First-principles data

orthorhombic Co2 Fe3 Ti1 (Cmmm, no. 65) | PBE (remark: doubtful) | density of states within about 0.2 eV of the Fermi level: 0.767 states/eV per atom | spin polarisation near the Fermi level: -42.67 % | largest spin moment on one atom: 2.425 μB
tetragonal ordered Ta0.5Nb0.5C (P4/mmm, no. 123) | PBE | density of states within about 0.2 eV of the Fermi level: 0.336 states/eV per atom | mean Fermi velocity: 8.659 10⁵ m/s
MoTaS4, sheet, on the lattice of MoReS4 | PW91 | density of states within about 0.2 eV of the Fermi level: 0.530 states/eV per atom
triclinic In1 Sb1 Te3 (P-1, no. 2) | PBEsol+D3(BJ) | density of states within about 0.2 eV of the Fermi level: 0.284 states/eV per atom
monoclinic nickel cobalt sulfide (C2/m, no. 12) | PBE | density of states within about 0.2 eV of the Fermi level: 0.600 states/eV per atom
tetragonal Ba2 Hf1 P4 Zr1 (P4mm, no. 99), +2% (001) biaxial strain | PBEsol (remark: doubtful) | density of states within about 0.2 eV of the Fermi level: 0.076 states/eV per atom
hexagonal C2 Si1 W1 (P6_3mc, no. 186), +3% biaxial strain in (0001), no Poisson relaxation | PBE | density of states within about 0.2 eV of the Fermi level: 0.483 states/eV per atom | energy relative to the unstrained cell: 31.89 meV/atom | mean in-plane stress, positive in tension: 13.61 GPa
Ga (Cmce), -1% uniaxial strain along [010] | PBE | density of states within about 0.2 eV of the Fermi level: 0.226 states/eV per atom | mean Fermi velocity: 7.759 10⁵ m/s
orthorhombic In3 Ni3 Sb2 (Pmm2, no. 25) | PBEsol | density of states within about 0.2 eV of the Fermi level: 0.633 states/eV per atom
hexagonal B1 N2 Ni1 (P-6m2, no. 187) | rev-vdW-DF2 | density of states within about 0.2 eV of the Fermi level: 0.432 states/eV per atom
cubic nickel (Fm-3m, no. 225) | PBE | density of states within about 0.2 eV of the Fermi level: 1.647 states/eV per atom | mean Fermi velocity: 2.866 10⁵ m/s | spin polarisation near the Fermi level: -78.84 % | largest spin moment on one atom: 0.641 μB; vs expt.: ordered moment 0.6 μB (fcc, for Ni, 0 K, neutron diffraction)
Sr2RhO4 (I4/mmm), at 6 GPa | r²SCAN | density of states within about 0.2 eV of the Fermi level: 0.292 states/eV per atom | spin polarisation near the Fermi level: -86.42 % | largest spin moment on one atom: 0.702 μB
hcp Rh (P63/mmc) | r²SCAN | density of states within about 0.2 eV of the Fermi level: 1.625 states/eV per atom
trigonal C2 Hf2 N1 Zr1 (P3m1, no. 156) | LDA | density of states within about 0.2 eV of the Fermi level: 0.170 states/eV per atom
cubic Fe3 Sn1 (Fm-3m, no. 225) | PBE | density of states within about 0.2 eV of the Fermi level: 0.820 states/eV per atom | mean Fermi velocity: 3.542 10⁵ m/s | spin polarisation near the Fermi level: -41.45 % | largest spin moment on one atom: 2.554 μB; vs expt.: Fe3 Sn1 (P63/mmc): ordered moment 2.27 μB (single crystal, for Fe, 2 K, SQUID saturation magnetisation per Fe)
MgN2 (I4/mmm) | RPBE | density of states within about 0.2 eV of the Fermi level: 0.557 states/eV per atom | mean Fermi velocity: 3.904 10⁵ m/s
VMoCo2Si2 (P-4m2), at 6 GPa | PBEsol (remark: doubtful) | density of states within about 0.2 eV of the Fermi level: 0.930 states/eV per atom
rhombohedral silver (R-3m, no. 166) | LDA | density of states within about 0.2 eV of the Fermi level: 0.284 states/eV per atom | mean Fermi velocity: 12.98 10⁵ m/s
rhombohedral Al4 Mo2 Pt1 Rh1 (R-3m, no. 166), at p = 12 GPa | PBEsol | density of states within about 0.2 eV of the Fermi level: 1.199 states/eV per atom | largest spin moment on one atom: 0.015 μB
hexagonal Al1 V1 (P-6m2, no. 187), +0.75% (0001) biaxial strain | PBEsol | density of states within about 0.2 eV of the Fermi level: 0.694 states/eV per atom | energy relative to the unstrained cell: 1.651 meV/atom | mean in-plane stress, positive in tension: 2.533 GPa
Mn2FeCo (Pmm2), +1% uniaxial strain along [001] | PBEsol (remark: doubtful) | density of states within about 0.2 eV of the Fermi level: 1.107 states/eV per atom | mean Fermi velocity: 2.826 10⁵ m/s | energy relative to the unstrained cell: 1.452 meV/atom | uniaxial stress, positive in tension: 4.477 GPa
rhombohedral N5 Nb3 Ti2 (R-3m, no. 166), at p = 20 GPa | PBEsol | density of states within about 0.2 eV of the Fermi level: 0.422 states/eV per atom
tetragonal Co2 Si2 Zr1 (I4/mmm, no. 139), +1.5% uniaxial deformation along [001] | PBE | density of states within about 0.2 eV of the Fermi level: 0.510 states/eV per atom | energy relative to the unstrained cell: 2.306 meV/atom | uniaxial stress, positive in tension: 3.835 GPa
cubic Cd1 Cr6 Ge1 (Pm-3, no. 200) | SCAN | density of states within about 0.2 eV of the Fermi level: 0.649 states/eV per atom